Ta2LaNaO6 (space group Fm-3m, No. 225) by r²SCAN -> average volume per atom 12.8 Å³/atom
gamma-Ti3O5 (space group C2/c), -3.6% uniaxial strain along [100] by GGA-PBEsol -> average volume per atom 10.3 Å³/atom; vs measured: unstrained Ti3O5 (C2/c): volume 10.68 Å³/atom (300 K, diffraction)
HgGeBi2 (space group I-42d, No. 122), +1.6% uniaxial strain along [110] by r²SCAN -> average volume per atom 35.3 Å³/atom
HgBaAsF (space group P4/nmm, No. 129), at 3 GPa by WC -> average volume per atom 20.9 Å³/atom
Ga2ZrHf (space group P2_1/c, No. 14) by r²SCAN -> average volume per atom 18.8 Å³/atom
Ga2Cu3Ag3 (space group Pmmm, No. 47) by GGA-PBEsol -> average volume per atom 14.3 Å³/atom
TaTiSe4 (space group C2/m, No. 12) by r²SCAN+rVV10 -> average volume per atom 22.2 Å³/atom
SbNS2Cl6 (space group Immm, No. 71), at 4 GPa by HSE06+D3 -> average volume per atom 22.1 Å³/atom; vs measured: SbNS2Cl6 (Immm) at ambient pressure: volume 26.22 Å³/atom (diffraction)
LaCu2NaAs2 (space group P-3m1, No. 164) by GGA-PBEsol -> average volume per atom 20.0 Å³/atom
Zn3CdS2Se2 (space group R-3m) by r²SCAN -> average volume per atom 18.5 Å³/atom
SnGePb6 (space group Pmm2, No. 25), at 1.5 GPa by GGA-PBEsol -> average volume per atom 36.4 Å³/atom
C31H16Br2N9 (space group P-1, No. 2), at 1.5 GPa by PET-OMAD-S+D3(BJ) (machine-learned potential) (remark: doubtful: the cell isn't fully relaxed) -> average volume per atom 10.5 Å³/atom; vs measured: C31H16Br2N9 (P-1) at ambient pressure: volume 12.22 Å³/atom (293 K, diffraction)